Compound	Symmetry	Case	Method	Remark	Result	measured
rhombohedral double perovskite Ba2BiTaO6	-	(0001) in-plane biaxial strain of -1.6%	SevenNet-0+D3(BJ) (machine-learned potential)	-	energy relative to the unstrained cell 5.161 meV/atom; mean in-plane stress, positive in tension -3.194 GPa	-
Pd2Cu2InGa	#187	lattice parameters set to Ni2Cu2InGa values	PBE	-	mean distance to the nearest neighbour 2.491 Å; mean distance from the Pd site to its 14 nearest neighbours 2.753 Å	-
ordered RuCl1.5I1.5	#38	-	PBE	-	density of states within about 0.2 eV of the Fermi level 0.695 states/eV per atom	-
NaLiB2Cl8	#38	-	PBEsol	-	formation energy -1.25 eV per atom	-
B2 NiAl	Pm-3m	-0.8% biaxial strain in the (111) plane	PET-OMat-S (machine-learned potential)	-	energy relative to the unstrained cell 1.760 meV/atom; mean in-plane stress, positive in tension -2.959 GPa	-
Sn2Ge2SeTe3	#8	+1.6% [001] uniaxial strain	PBE	-	volume 29.6 Å³ per atom	-
SnPtS2Se2	P2/m	-	r²SCAN+D3(BJ)-ATM	doubtful: it relaxed to a cell whose proportions differ from the given one's by over 8%	hole mass (harmonic mean over directions) 0.579 m_e	-
KLiTa2O6	Cmmm	-	PBE	-	electron effective mass 0.41 electron masses	-
Co	#225	-	EAM (force field)	-	volume 11.2 Å³ per atom	volume 11.13 Å³/atom (291 K, diffraction)
Sn3STe2	#164	-1% [0001] uniaxial strain	PBEsol	-	energy relative to the unstrained cell 0.403 meV/atom; uniaxial stress, positive in tension -0.451 GPa	-
KPbAs	P63/mmc	-	MS2	-	calculated band gap 0.00 eV	-
KNbSe3	#160	-	HSE06@PBE	-	calculated band gap 1.06 eV	-
KLaSn2O6	P4/mmm	-1.6% biaxial strain in the (100) plane	PBEsol	-	volume 13.1 Å³ per atom	-
WMo3Se3S3Te2	#6	(001) in-plane biaxial strain of +1.5%	PBE+D3(BJ)	-	longest distance from Mo to its first shell of neighbours 2.717 Å; strain normal to the (001) plane -0.605 %	-
CuAu-ordered Ga2PAs	P-4m2	-0.5% biaxial strain in the (001) plane	PBE+SOC	-	calculated band gap 0.81 eV	unstrained GaP0.5As0.5 (alloy, F-43m): band gap 2.05 eV
EuCO3	#160	lattice parameters set to BaCO3 values	MACE-MPA-0 (machine-learned potential)	-	lowest optical phonon at the zone centre (negative if imaginary) -93.98 cm⁻¹	-
BaCuP	#194	-0.5% [0001] uniaxial strain	PET-OMat-S (machine-learned potential)	-	volume 23.7 Å³ per atom	-
hcp Cd	P63/mmc	-	AM05	without LO-TO splitting	highest zone-center phonon 127 cm⁻¹	-
InGeSbTe4	#119	-	PBEsol	-	density of states within about 0.2 eV of the Fermi level 0.395 states/eV per atom	-
ordered Sc0.75In0.25N	#65	-	PBEsol	-	electron effective mass 0.28 electron masses	-
ordered In0.25Al0.75Sb	#25	-	PET-MAD-S 1.6 (machine-learned potential)	-	formation energy 0.05 eV per atom	-
Ba2AlTaO6	#225	-	PBE	without LO-TO splitting	highest zone-center phonon 751 cm⁻¹	-
Hf4Cr3N7	C2/m	-	SevenNet-l3i5 (machine-learned potential)	-	formation energy -1.16 eV per atom	-
B1 AlN	-	(111) in-plane biaxial strain of -1.6%	r2SCAN	-	lowest optical phonon at the zone centre (negative if imaginary) 509.8 cm⁻¹	-
InAlO3	#194	-	RPBE	-	calculated smallest direct gap 2.805 eV	-
CdZnSSe	Pmm2	-1.6% uniaxial strain along [001]	PET-MAD-S 1.6 (machine-learned potential)	without LO-TO splitting	highest zone-center phonon 273 cm⁻¹	-
In2O3	#164	-	PBE	-	electron effective mass 0.13 electron masses	In2O3 (Ia-3): electron mass 0.3 m_e (density-of-states)
Sn4SSe3	Cc	-	LDA	doubtful: it includes the strain energy of another functional's geometry	energy relative to the Pm order -1.102 meV/atom	-
Ni3Cu3Sn2	#38	(001) in-plane biaxial strain of -0.75%	optB88-vdW	-	density of states within about 0.2 eV of the Fermi level 0.512 states/eV per atom	-
SnCdSTe	#31	-	LDA	doubtful: it includes the strain energy of another functional's geometry	formation energy -0.26 eV per atom	-
GdPtHgAg	#216	-	PET-OMat-S (machine-learned potential)	-	shear modulus (Hill average) 5.99 GPa; Young's modulus (Hill average) 17.54 GPa; elastic constant C11 82.89 GPa; elastic constant C12 80.06 GPa; elastic constant C44 13.91 GPa; Poisson's ratio (Hill average) 0.464	-
FePt2Ni	P4/mmm	-	WC	-	magnetic moment 1.17 μB per atom	-